According to DFT-PBE, barium zirconium rhodium arsenide (BaZrRh5As2) (No. 123) has a magnetization M of 0.00 μB/atom.
At the DFT-PBE level, lithium iridium boride (LiIrB) (No. 70) shows a theoretical density of 9.35 g/cc, a decomposition energy (negative if stable) of -143 meV per atom, a cohesive energy Ec of 5.58 eV atom⁻¹ and a N(EF) of 0.10 per eV per atom.
At the DFT-PBE level, intermetallic Ac3Sn (No. 221) shows a ΔEf of -0.34 eV atom⁻¹.
At the DFT (r2SCAN) level, sodium molybdenum oxide (Na2MoO4) (No. 227) shows a ΔEf of -2.24 eV atom⁻¹. Experiment gives it a formation enthalpy of -1466 kJ/mol (powder, 298.15 K, solution calorimetry in NaOH solution).